First-principles data

Calculations on Mn₂SeSO₈ [Amm2] (spin polarization neglected) with r²SCAN (remark: doubtful) yield a lattice constant c of 8.082 Å.

Calculations on BaMg2P2 [P-3m1] (+1.2% biaxial strain in the (10-10) plane) with GGA-PBE yield a lattice constant c of 7.711 Å, a density of 3.186 g/cm³, a mean distance to the nearest neighbour of 2.774 Å, a shortest distance from P to its first shell of neighbours of 2.641 Å, a longest distance from P to its first shell of neighbours of 2.660 Å and a strain normal to the (10-10) plane of -0.681 %. Experimentally, unstrained BaMg2P2 (P-3m1) has c = 7.58 Å (powder, Guinier X-ray diffraction).

Calculations on Os₃LuB₂ [P6/mmm] (+1.6% equibiaxial strain in (101̄0)) with r²SCAN yield a lattice constant c of 3.059 Å, a density of 15.93 g/cm³, a mean distance to the nearest neighbour of 2.346 Å, a shortest distance from B to its first shell of neighbours of 2.202 Å, a longest distance from B to its first shell of neighbours of 2.205 Å and a strain normal to the (10-10) plane of -1.440 %. Experiment gives unstrained Os3LuB2 (P6/mmm) a = 5.461, c = 3.07 Å (polycrystal, powder XRD).

With GGA-PBEsol, we obtain for SnTiSr₂O₆ [I4/m] (under uniaxial strain of -0.8% in the [100] direction) a lattice constant c of 8.038 Å, a density of 5.854 g/cm³, a mean distance to the nearest neighbour of 2.085 Å, a shortest distance from Ti to its first shell of neighbours of 1.945 Å, a longest distance from Ti to its first shell of neighbours of 1.961 Å and a mean transverse strain of 0.205 %.

Calculations on manganese telluride (MnTe) [P6₃/mmc] with GGA-PBEsol (remark: not the ground state; doubtful) yield a lattice constant c of 5.679 Å, a mean distance to the nearest neighbour of 2.769 Å, a shortest distance from Te to its first shell of neighbours of 2.769 Å and a longest distance from Te to its first shell of neighbours of 2.769 Å. As measured, it has a = 4.116, c = 6.661 Å (polycrystal, 4 K, neutron powder diffraction).

With GGA-PBE, we obtain for CaC2-type barium peroxide (remark: doubtful) a lattice constant c of 6.959 Å. In experiments on it, a = 3.816, c = 6.851 Å (C11, tetragonal).

Calculations on Co₆NbTa [P4/mmm] (-1.2% equibiaxial strain in (100)) with GGA-PBE yield a lattice constant c of 7.175 Å, a density of 11.02 g/cm³, a mean distance to the nearest neighbour of 2.536 Å, a shortest distance from Ta to its first shell of neighbours of 2.539 Å, a longest distance from Ta to its first shell of neighbours of 2.569 Å and a strain normal to the (100) plane of 1.127 %.

Calculations on SrPbSnTiO6 [I-4] (+1.5% biaxial strain in the (100) plane) with LDA yield a lattice constant c of 8.091 Å, a density of 7.443 g/cm³, a mean distance to the nearest neighbour of 2.081 Å, a shortest distance from O to its first shell of neighbours of 1.940 Å, a longest distance from O to its first shell of neighbours of 2.081 Å and a strain normal to the (100) plane of -1.248 %.

Calculations on Nb₅N₆ [P6₃/mcm] (-2.4% equibiaxial strain in (101̄0)) with GGA-PBE yield a lattice constant c of 10.15 Å, a density of 7.640 g/cm³, a mean distance to the nearest neighbour of 2.119 Å, a shortest distance from Nb to its first shell of neighbours of 2.102 Å, a longest distance from Nb to its first shell of neighbours of 2.199 Å and a strain normal to the (10-10) plane of 1.790 %. As measured, unstrained Nb5N6 (P63/mcm) has a = 5.193, c = 10.38 Å (diffraction).

Calculations on Co₄GeSi₃ [R3] (under uniaxial strain of +2% in the [112̄0] direction) with r²SCAN yield a lattice constant c of 7.673 Å, a density of 7.418 g/cm³, a mean distance to the nearest neighbour of 2.308 Å, a shortest distance from Ge to its first shell of neighbours of 2.335 Å, a longest distance from Ge to its first shell of neighbours of 2.806 Å and a mean transverse strain of -0.530 %.

With GGA-PBEsol, we obtain for Ti3Co3Ge2Si [P-6] (-1.5% biaxial strain in the (10-10) plane) a lattice constant c of 3.673 Å, a density of 7.075 g/cm³, a mean distance to the nearest neighbour of 2.386 Å, a shortest distance from Si to its first shell of neighbours of 2.277 Å, a longest distance from Si to its first shell of neighbours of 2.552 Å and a strain normal to the (10-10) plane of 1.380 %.

Calculations on NbGaPb₂O₆ [P4/mmm] (-0.5% equibiaxial strain in (100)) with GGA-PBEsol yield a lattice constant c of 7.896 Å, a density of 8.983 g/cm³, a mean distance to the nearest neighbour of 2.103 Å, a shortest distance from O to its first shell of neighbours of 1.959 Å, a longest distance from O to its first shell of neighbours of 1.993 Å and a strain normal to the (100) plane of 0.369 %.

Calculations on Au₂Ba₃ [R3̄] with GGA-PBEsol yield a lattice constant c of 18.85 Å, a density of 7.455 g/cm³, a mean distance to the nearest neighbour of 3.307 Å and a shortest distance from Ba to its first shell of neighbours of 3.294 Å.

With GGA-PBEsol, we obtain for lithium osmate (LiOsO₃) [R3̄c] (+1.5% equibiaxial strain in (101̄0)) a lattice constant c of 13.21 Å, a density of 8.213 g/cm³, a mean distance to the nearest neighbour of 1.922 Å, a shortest distance from Li to its first shell of neighbours of 1.914 Å, a longest distance from Li to its first shell of neighbours of 1.927 Å and a strain normal to the (10-10) plane of -1.346 %. As measured, unstrained LiOsO3 (R-3c) has a = 5.064, c = 13.211 Å (300 K, neutron powder diffraction).

With GGA-PBEsol, we obtain for AgPb3 [I4/mmm] (-0.75% biaxial strain in the (100) plane) a lattice constant c of 9.460 Å, a density of 11.41 g/cm³, a mean distance to the nearest neighbour of 3.319 Å, a shortest distance from Ag to its first shell of neighbours of 3.311 Å, a longest distance from Ag to its first shell of neighbours of 3.383 Å and a strain normal to the (100) plane of 1.279 %.

Calculations on CuAg7O4 [R-3m] (-1% biaxial strain in the (10-10) plane) with GGA-PBE yield a lattice constant c of 14.96 Å, a density of 6.879 g/cm³, a mean distance to the nearest neighbour of 2.025 Å, a shortest distance from Ag to its first shell of neighbours of 2.061 Å, a longest distance from Ag to its first shell of neighbours of 2.137 Å and a strain normal to the (10-10) plane of 1.742 %.

With GGA-PBE, we obtain for SiO2 [I-4] (-1.5% biaxial strain in the (110) plane) a lattice constant c of 5.010 Å, a density of 2.063 g/cm³, a mean distance to the nearest neighbour of 1.623 Å, a shortest distance from O to its first shell of neighbours of 1.621 Å, a longest distance from O to its first shell of neighbours of 1.629 Å and a strain normal to the (110) plane of 0.251 %. As measured, unstrained SiO2 (amorphous, fused quartz) has a density of 2200 kg/m³ (298 K).

Calculations on copper gallium sulfide (CuGaS₂) [P3m1] (-2% equibiaxial strain in (101̄0)) with GGA-PBE yield a lattice constant c of 6.104 Å, a density of 4.301 g/cm³, a mean distance to the nearest neighbour of 2.251 Å, a shortest distance from S to its first shell of neighbours of 2.213 Å, a longest distance from S to its first shell of neighbours of 2.432 Å and a strain normal to the (10-10) plane of 1.880 %. Experiment gives unstrained CuGaS2 (gallite, I-42d) a density of 4.4 g/cm³ (calculated from lattice constants, X-ray cell).

Calculations on delta′-dititanium nitride (-1% equibiaxial strain in (100)) with GGA-PBEsol yield a lattice constant c of 8.687 Å, a density of 4.995 g/cm³, a mean distance to the nearest neighbour of 2.021 Å, a shortest distance from Ti to its first shell of neighbours of 2.021 Å, a longest distance from Ti to its first shell of neighbours of 2.071 Å and a strain normal to the (100) plane of 0.560 %. Measurements on unstrained Ti2N (P42/mnm) find a density of 4.91 g/cm³ (X-ray density). Measurements on unstrained Ti2N (delta', ThSi2 type, I41/amd) find a = 4.198, c = 8.591 Å (298 K, composition about 38 at.% N).

Calculations on MoZrN₂ [P6̄m2] (+1% equibiaxial strain in (101̄0)) with r²SCAN yield a lattice constant c of 5.756 Å, a density of 8.039 g/cm³, a mean distance to the nearest neighbour of 2.188 Å, a shortest distance from Mo to its first shell of neighbours of 2.140 Å, a longest distance from Mo to its first shell of neighbours of 2.155 Å and a strain normal to the (10-10) plane of -0.777 %.

Calculations on NbHfC₂ [P4/mmm] (+0.8% equibiaxial strain in (100)) with GGA-PBE yield a lattice constant c of 4.589 Å, a density of 10.23 g/cm³, a mean distance to the nearest neighbour of 2.286 Å, a shortest distance from C to its first shell of neighbours of 2.286 Å, a longest distance from C to its first shell of neighbours of 2.295 Å and a strain normal to the (100) plane of -0.414 %.

Calculations on titanium aluminide (TiAl) [P4/nmm] (under uniaxial strain of -1.5% in the [100] direction) with r²SCAN yield a lattice constant c of 8.217 Å, a density of 3.834 g/cm³, a mean distance to the nearest neighbour of 2.789 Å, a shortest distance from Al to its first shell of neighbours of 2.789 Å, a longest distance from Al to its first shell of neighbours of 2.840 Å and a mean transverse strain of 0.395 %. Experimentally, unstrained TiAl (P4/mmm) has a density of 3.9 g/cm³.

Calculations on NiAs-type CrSb [P63/mmc] (+1.2% biaxial strain in the (10-10) plane) with GGA-PBEsol yield a lattice constant c of 5.798 Å, a density of 7.372 g/cm³, a mean distance to the nearest neighbour of 2.696 Å, a shortest distance from Cr to its first shell of neighbours of 2.696 Å, a longest distance from Cr to its first shell of neighbours of 2.899 Å and a strain normal to the (10-10) plane of -1.070 %. Measurements on unstrained CrSb (NiAs type, P63/mmc) find a = 4.11, c = 5.47 Å. Measurements on unstrained CrSb (hexagonal, P63/mmc) find a density of 7.11 g/cm³ (298 K).

With GGA-PBE, we obtain for Ni4GeSi3 [R3] (+1.5% biaxial strain in the (10-10) plane) a lattice constant c of 8.135 Å, a density of 6.688 g/cm³, a mean distance to the nearest neighbour of 2.386 Å, a shortest distance from Ge to its first shell of neighbours of 2.469 Å, a longest distance from Ge to its first shell of neighbours of 2.532 Å and a strain normal to the (10-10) plane of -1.504 %.